crystal & symmetry & functional & remark & result & measured \\
\hline
ReMo2TiS8 & P-6m2 & LDA & doubtful & density of states within about 0.4 eV of the Fermi level 0.311 states/eV per atom & - \\
CoP & Pnma & LDA & - & volume 11 Å³/atom & volume 11.66 Å³/atom (diffraction) \\
Ag2Cd3 & P4/mmm & PBEsol & - & volume 19 Å³/atom & - \\
Ti2LaKO6 & Amm2 & PBE & - & mean electron mass 0.99 m_e & - \\